DFT results

r²SCAN run on AgBa8C8F16O24Zn7 [P-6] finished: shear modulus = 34 GPa, Young's modulus = 87 GPa
optB86b-vdW run on AsTe2Ti2 [R-3m] finished: calculated band gap = 0.0 eV
r2SCAN+rVV10 run on HfN4Zr2 [Cmcm] finished: density = 8.19 g/cm³, cohesive energy = 7.25 eV/atom
r2SCAN+rVV10 run on Cd24Hg7MgSe32 [P-43m] finished: magnetic moment = 0.0 μB per atom
HSE run on S4SiSr2 [P2_1/m] finished: calculated band gap = 4.0 eV; vs expt.: optical gap 4.35 eV (roughly, the onset of absorption, at an unstated temperature, by diffuse reflectance, on a powder)
the study of a defect (r2SCAN, along one configuration coordinate) run on Ag2GeS3 [Cmc21], Mn on Ge's site finished: width of the defect's emission band at half its height, at 300 K = 0.18 eV
vdW-DF-cx run on FePZr [Pnma] finished: density = 7.21 g/cm³, energy above competing phases = -135 meV/atom, states at Fermi level = 0.78 per eV per atom
r²SCAN run on ScAgSn2 [P4/mmm], (211) surface finished: surface energy = 0.7 J/m²
r2SCAN+U run on O4TiV2 (100) [Fd-3m], on: cation finished: adsorption energy of O on a metal or metalloid ion = -1.86 eV
r²SCAN run on CdHfO3 [Pnma], (121) surface finished: surface energy = 1.4 J/m²
r²SCAN run on Al2InPd5 (010) [Cmmm] finished: work function = 4.2 eV
r²SCAN run on GaSb3O6 [Cmc21], (010) surface finished: surface energy = 0.1 J/m²